First-principles data

AlCaSr2O4F [Ima2]
functional: HSEsol
calculated E_g (direct): 6.70 eV
density: 4.61 g/cm3
formation energy ΔE_cp relative to the most competing phases: 14 meV per atom

Na2AuAs [Cmcm]
functional: r2SCAN+rVV10
cell volume per atom: 22.0 A^3/atom

IrSi [P213]
functional: r2SCAN meta-GGA
density: 13.81 g/cm3
formation energy ΔE_cp relative to the most competing phases: 131 meV per atom
cohesive energy of the solid: 6.50 eV/atom
D(E_F): 0.07 per eV per atom
lab value: IrSi (Pnma): density 13.1 g/cm³

NaPtSc6I12 [R-3]
functional: r2SCAN+rVV10
remark: the magnetic order is undecided
magnetic moment per atom: 0.05 μB per atom

Zr2TaSi [P42/n], (110) surface
functional: r2SCAN meta-GGA
surface energy γ: 1.82 J/m2

PbZnO2 [P63mc]
functional: HSE06 hybrid DFT
calculated E_g (direct): 3.83 eV

AgCuGa2O4 (silver copper gallium oxide) [P-6m2]
functional: HSE06 hybrid DFT
ΔE_f: -1.36 eV/atom

Zr3O3N2(010) surface [Cmcm]
functional: r2SCAN meta-GGA
surface energy γ: 1.19 J/m2

ordered GaSb0.125As0.875 [R3m]
functional: the study of doping limits (r2SCAN, against HSE06's band edges)
p-type dopability limit above the valence band edge: -1.09 eV

Be3MgTe2Se2 [Pmn21]
functional: r2SCAN meta-GGA
ΔE_f: -0.79 eV/atom

Zr9Pd8N6 (zirconium palladium nitride) [R32]
functional: r2SCAN meta-GGA
remark: the magnetic order is undecided
magnetic moment per atom: 0.00 μB per atom

boron phosphide (BP) [P42/mnm]
functional: r2SCAN meta-GGA
calculated E_g (direct): 1.50 eV
lab value: BP (F-43m): smallest direct gap 4.25 eV (film, photo- and electroreflectance)

Ru3Sn [Cmcm], (010) surface
functional: learned potential, on a structure that it relaxed and DFT didn't
CO adsorption energy E_ads by machine-learned force field (MLFF-optimised geometry, not re-optimised with DFT): -0.73 eV

Pd3As (palladium arsenide) [I-4], (110) slab
functional: r2SCAN meta-GGA
remark: on (110), next to Pd
dissociative adsorption barrier of gas-phase H2 (r2SCAN): 0.03 eV
dissociation barrier of adsorbed H2 (r2SCAN): 0.23 eV
r2SCAN transition-state energy for H2 dissociation: 0.03 eV
dissociative chemisorption energy of H2 with fragments on neighbouring sites at the r²SCAN level: -0.39 eV

Rb2AgVSe4 (rubidium silver vanadium selenide) [Fddd]
functional: r2SCAN+rVV10
cell volume per atom: 30.1 A^3/atom
lab value: volume 30.71 Å³/atom (diffraction)

Sr3ZnIn8I32 (strontium zinc indium iodide) [P1]
functional: optB86b-vdW
ΔE_f: -0.70 eV/atom

Mn3Fe2Ge3 (manganese iron germanide) [P63/mcm], double counting: fixed, kelvin: 600
functional: r2SCAN+DMFT at 600 K with a fixed double counting, paramagnetic
DMFT bandgap E_g in the PM phase: 0.0 eV
max. long-lived local moment m_z (DMFT, PM phase): 2.95 Bohr magnetons
largest DMFT instantaneous local moment m_inst along the spin quantisation axis: 3.26 Bohr magnetons

HgZr3C2Sb2 [R-3m]
functional: r2SCAN meta-GGA
incompressibility: 53 GPa

Ti-Ni-Pt compound Ti2NiPt [Pmmn]
functional: r2SCAN meta-GGA
cell volume per atom: 14.4 A^3/atom

Tl2CdTiTe4 (thallium cadmium titanium telluride) [I-42m], (110) slab
functional: r2SCAN+rVV10
ionization potential (IP): 5.02 eV

MgTiN2 [R-3m]
functional: HSE06 hybrid DFT
calculated bandgap energy: 1.31 eV

Lu2Al2C3 (lutetium aluminum carbide) [R-3m]
functional: r2SCAN meta-GGA
ΔE_f: -0.55 eV/atom

Sn15MoGe8Si7As [P1]
functional: r2SCANh
density: 5.12 g/cm3
formation energy ΔE_cp relative to the most competing phases: 230 meV per atom

TcGa7Si8O28 [P1]
functional: HSE06 hybrid DFT
calculated bandgap energy: 1.79 eV